Calculated properties

PET-OMat-S (machine-learned potential) run on strontium cobalt tungstate in Fm-3m finished: V/N = 13 Å^3/atom [lab value: Sr2CoWO6 (P21/c): volume = 12.39 Å³/atom (diffraction)]
r²SCAN run on Fe2SrP4O14 in P-1, spins alternating (001) planes finished: highest spin magnetic moment among all atomic sites = 3.979 μB
SevenNet-l3i5 (machine-learned potential) run on Mg6SeSTe4 in P3 finished: second-order elastic constant C44 = 13.02 GPa, Poisson's ratio ν_H in the Hill approximation = 0.324, polycrystalline longitudinal elastic wave velocity v_l = 3.979 km s⁻¹, aggregate shear-wave velocity V_S = 2.031 km s⁻¹, Debye temperature Θ_D from the average sound velocity = 215.5 K
PBE+D3(BJ) run on W4SeTe7 in Pm finished: density of states within about 0.4 eV of the Fermi energy = 0.286 states/eV per atom
PBE+D3(BJ) run on CdSnS2 in R3m finished: electron band mass = 0.57 mₑ
PET-MAD-S 1.6 (machine-learned potential) run on NaCs2SbCl6 double perovskite finished: V/N = 31 Å^3/atom
GGA-PBEsol run on Ga2NSb in P3m1, at 5 GPa finished: mass density = 6.665 g cm⁻³, average distance from each atom to its closest neighbor = 2.120 Å, average of the 4 shortest interatomic distances from the Sb site = 2.994 Å
r²SCAN run on Ga3Ge2 in P4/mbm (remark: doubtful) finished: V/N = 19 Å^3/atom
GGA-PBE run on LiBaGaP2 in I-4m2 finished: calculated VBM–CBM gap = 0.5 eV
GGA-PBE run on Ba2RuNbO6 in P4/mmm, +3% biaxial strain in the (001) plane finished: V/N = 14 Å^3/atom
MS2 run on ZrGeSi2O8 in C2/m, at 8 GPa finished: harmonic mean of the directional hole effective masses = 1.472 mₑ
GGA-PBEsol run on Hf2ScLaO7 in C2 finished: calculated VBM–CBM gap = 4.1 eV
LAK run on indium(II) selenide, free-standing 2D crystal finished: ionization energy = 6.2 eV
LDA run on luzonite-type In0.25Ga0.75As, -1.2% biaxial strain in the (001) plane (remark: doubtful: it includes the strain energy of another functional's geometry) finished: strain energy = 0.635 meV per atom
GGA-PBE run on CrMnPGe in P3m1 (remark: not the ground state) finished: density of states within about 0.2 eV of the Fermi energy = 0.801 states/eV per atom, avg. Fermi velocity v_F = 1.875 10⁵ m/s, spin polarisation in the vicinity of the Fermi level = -3.20 %, highest spin magnetic moment among all atomic sites = 1.922 μB
LDA run on WAs2O7 in P21/c, +1.6% biaxial strain in the (010) plane finished: electron band mass = 1.05 mₑ